Computed values

## TaTiC2 (P4/mmm), 1 + 1 superlattice
r2SCAN results
ρλ along the c-axis: 9.264 10⁻¹⁶ Ω m²

## cubic MoV2 intermetallic (Fd-3m), fixed TaV2 cell
r2SCAN results
density of states N(E) averaged over approximately E_F ± 0.2 eV: 0.576 states/eV per atom

## Al2PSb (P-4m2)
LDA results
formation enthalpy: -0.32 eV per atom

## rhombohedral ordered Sc0.5In0.5N (R3m)
r2SCAN results
electron effective mass m*: 0.22 m₀

## L12 Zr3Al, P = 4 GPa
PBEsol results
electrical resistivity at 300 K: 28.9 micro-ohm cm
expt.: Zr3Al (Pm-3m) at ambient pressure: resistivity = 93 μΩ cm (293 K)

## delafossite ScCuO2 (R-3m), at 7.5 GPa
PBEsol results
a-axis length: 3.138 angstrom
c: 16.90 angstrom
crystal density: 4.857 g cm⁻³
⟨d_NN⟩: 1.868 angstrom
smallest first-neighbour distance of copper: 1.797 angstrom
distance from Cu to its farthest first-shell neighbor: 1.797 angstrom
expt.: ScCuO2 (R-3m) at ambient pressure: a = 3.216, c = 17.089 Å (diffraction)

## delafossite silver indium oxide
PBEsol results
remark: doubtful: the gap is so narrow that the bands may be inverted
electron effective mass m*: 0.30 m₀

## tetragonal ordered Ge0.75Si0.25 (P-4m2)
GFN1-xTB (tight binding) results
volume: 23.7 Å^3/atom

## cubic Pt3Cu intermetallic (Pm-3m), fixed Au3Cu cell
PBEsol results
electrical resistivity at 300 K: 13.1 micro-ohm cm

## BaSi (Cmcm)
PBEsol results
remark: doubtful
electron-phonon mass enhancement parameter λ: 0.217
electronic mean free path ℓ at 300 K: 8.073 nm

## tetragonal TaNi2 intermetallic (I4/mmm), uniaxial [110] strain of -1%
PBE results
density of states N(E) averaged over approximately E_F ± 0.2 eV: 0.440 states/eV per atom
mean magnitude of the group velocity on the Fermi surface: 4.181 10⁵ m/s

## cubic lanthanum monotelluride (Fm-3m), fixed InTe cell
r2SCAN results
density of states N(E) averaged over approximately E_F ± 0.2 eV: 0.583 states/eV per atom
mean magnitude of the group velocity on the Fermi surface: 7.531 10⁵ m/s